First-principles data

GaAsP₂Te₆ in No. 146 / vdW-DF-cx / volume: 29 Å³ per atom
SnGe7 in P3m1 / PET-OMAD-S (machine-learned potential) / volume: 24 Å³ per atom
SnIn₆ZnN₈ in No. 156 / GFN1-xTB (tight binding) / volume: 16 Å³ per atom
AsTe in Fm-3m, -0.5% biaxial strain in the (001) plane / LDA / volume: 24 Å³ per atom
HgCdBr₂I₂ in No. 115, ε_[110] = -1%, uniaxial / PBE+D3(BJ) / volume: 37 Å³ per atom
MoLa₂N₂O₂ in No. 187 / SevenNet-l3i5 (machine-learned potential) (remark: doubtful: it relaxed to a cell whose proportions differ from the given one's by over 8%) / volume: 17 Å³ per atom
wurtzite MgTe in P63mc, +1.2% biaxial strain in the (0001) plane / LDA / volume: 34 Å³ per atom [experiment: unstrained MgTe (P63mc): volume = 33.00 Å³/atom (diffraction)]
YSc4InN6 in Cm / PBEsol / volume: 12 Å³ per atom
Ni₂PdPtSi₄ in No. 6 / PBE / volume: 14 Å³ per atom
Cu₂CsI₃ in No. 63, (010) in-plane biaxial strain of +0.75% / PBEsol / volume: 35 Å³ per atom [experiment: unstrained Cu2CsI3 (Cmcm): volume = 34.94 Å³/atom (diffraction)]
ordered In₀.₅Ga₀.₅Sb in No. 156 / PBE / volume: 33 Å³ per atom
Pt₄GeV in No. 187, (0001) in-plane biaxial strain of -2.4% / AM05 / volume: 14 Å³ per atom
VW₃GeSi₇ in No. 107 / PET-OMAD-S (machine-learned potential) / volume: 13 Å³ per atom
PtSrSb in No. 187, (0001) in-plane biaxial strain of -0.75% / PBE / volume: 28 Å³ per atom
příbramite (CuSbSe2) in Pnma, -1.5% biaxial strain in the (001) plane / MACE-MPA-0 (machine-learned potential) / volume: 24 Å³ per atom
Al₃ScO₆ in No. 8 / MACE-MPA-0+D3(BJ) (machine-learned potential) / volume: 10 Å³ per atom
Pt₂Ir₂GeSi₃ in No. 6, (001) in-plane biaxial strain of +2% / PBE / volume: 16 Å³ per atom
WZrN₂ in No. 123, P = 3 GPa / PBEsol / volume: 11 Å³ per atom
ordered Ga₀.₇₅Al₀.₂₅As in No. 160 / PBEsol / volume: 23 Å³ per atom
cubic double perovskite MoCrSr₂O₆ / PET-OMat-S (machine-learned potential) / volume: 13 Å³ per atom
mercury sulfide (HgS) in No. 186, initialized in form 2 of P63mc / PET-OMat-S (machine-learned potential) / volume: 27 Å³ per atom [experiment: HgS (F-43m): volume = 25.05 Å³/atom (diffraction)]
Au2ZnHfS4 in I-42m / WC / volume: 22 Å³ per atom
CoFe₇ in No. 71, (001) in-plane biaxial strain of +0.5% / PBEsol / volume: 11 Å³ per atom
LiCs₅S₆ in No. 38 / PBE / volume: 41 Å³ per atom
Fe₆LiGe₄ in No. 166, (0001) in-plane biaxial strain of -1.5% / PET-OMat-S (machine-learned potential) / volume: 13 Å³ per atom [experiment: unstrained Fe6LiGe4 (R-3m): volume = 13.13 Å³/atom (diffraction)]
AlGaIn₆N₈ in No. 6 / PBE / volume: 15 Å³ per atom
MgPtTiO4 in Imma / PBEsol / volume: 12 Å³ per atom
tetragonal dimolybdenum boride / MACE-MPA-0 (machine-learned potential) / volume: 12 Å³ per atom [experiment: volume = 12.15 Å³/atom (diffraction)]
HfWN2 in P-6m2 / rSCAN / volume: 11 Å³ per atom
K3RbSeTe4 in Imm2, -1% biaxial strain in the (001) plane / PET-OMat-S (machine-learned potential) / volume: 43 Å³ per atom
MnKSe₂ in No. 15 / PBEsol / volume: 26 Å³ per atom
VNbN₂ in No. 156, ε_[1-100] = -1%, uniaxial / PBE / volume: 12 Å³ per atom